Simulation summary

As₂Se₂S [Cm, No. 8]; vdW-DF-cx; formation energy from the elements: -0.09 eV atom⁻¹
RuRhGa₂ [Fm-3m, No. 225]; r²SCAN; volume per atom: 13.4 Å³/atom
Cd₂GeSiAs₄ [I-4, No. 82]; r²SCAN with spin-orbit coupling; Rashba parameter at the conduction band minimum (r2SCAN): 0.04 eV Å; ΔE_valley (VBM, r2SCAN): 0.000 meV
CsPo [P-62m]; r²SCAN+rVV10; mass density: 5.12 g/cm^3; E_coh per atom: 2.52 eV atom⁻¹
Ta2NbB6 [P6/mmm]; GGA-PBE; magnetic moment per atom: 0.00 μB per atom
La2CuI2 [R-3m]; r²SCAN+D3; formation energy from the elements: -0.95 eV atom⁻¹
ScCoGe2 [Immm]; GGA-PBE; mass density: 6.35 g/cm^3; decomposition energy (negative if stable): 11 meV per atom; E_coh per atom: 4.72 eV atom⁻¹; N(EF): 0.39 per eV per atom
LaCrAsO [P4/nmm, No. 129]; r²SCAN; mass density: 6.19 g/cm^3; decomposition energy (negative if stable): -25 meV per atom; E_coh per atom: 5.31 eV atom⁻¹; N(EF): 0.51 per eV per atom
Ta₄Co₃ [P6/mmm, No. 191]; r²SCAN; magnetic moment per atom: 0.00 μB per atom
KMnCl3 [Pnma]; r²SCAN+U (remark: the magnetic order is undecided); maximum local magnetic moment: 4.44 μB; saturation magnetisation μ_0M_s: 0.00 T; ferromagnetic stabilization energy relative to the lowest competing magnetic order: 0.0 meV per magnetic atom [measured: ordered moment = 3.78 μB (orthorhombic, for Mn, 1.4 K)]
NaRhGeO₄ [P-6, No. 174]; r²SCAN; r2SCAN full-QHA average linear CTE at 300 K: 9.0 ×10⁻⁶ K⁻¹; r²SCAN fraction of the positive part of CTE(300 K) compensated by modes with γi < 0: 0.0 %
Ba₅SnBr₆ [C2/m, No. 12]; r²SCAN+rVV10; volume per atom: 45.4 Å³/atom
Mg₄Mn₂TiO₈ [I4/mmm, No. 139]; r²SCAN+U; formation energy from the elements: -2.77 eV atom⁻¹
CoThI₆ [R3, No. 146]; r²SCAN+U+rVV10; formation energy from the elements: -0.94 eV atom⁻¹
lead sulphide [Pnma, No. 62]; HSE; calculated direct band gap: 1.43 eV [measured: PbS (rocksalt, Fm-3m): smallest direct gap = 0.41 eV (300 K, direct)]
ordered Ba₀.₅Ca₀.₅ [P4/mmm, No. 123]; r²SCAN; magnetic moment per atom: 0.00 μB per atom
FrScS₂ [I-42d, No. 122]; r²SCAN; calculated direct band gap: 3.09 eV
CeRu₃Si₂ [Cccm, No. 66]; r²SCAN (remark: the magnetic order is undecided); magnetic moment per atom: 0.06 μB per atom
K2PoTe2 [Cmce]; r²SCAN+rVV10; volume per atom: 36.9 Å³/atom
YMn2B2 [I4/mmm]; GGA-PBEsol; volume per atom: 11.5 Å³/atom
RbCrCl₃ [C2/c, No. 15]; r²SCAN; mass density: 3.01 g/cm^3; decomposition energy (negative if stable): 6 meV per atom; E_coh per atom: 3.41 eV atom⁻¹
ReO3 [Pmmm]; GGA-PBEsol; volume per atom: 13.8 Å³/atom [measured: ReO3 (Pm-3m): volume = 13.02 Å³/atom (diffraction)]
K₃FeS₃ [C2/m, No. 12]; r²SCAN; magnetic moment per atom: 0.00 μB per atom
potassium hexafluorobismuthate [I4/m, No. 87]; PBE0; formation energy from the elements: -2.27 eV atom⁻¹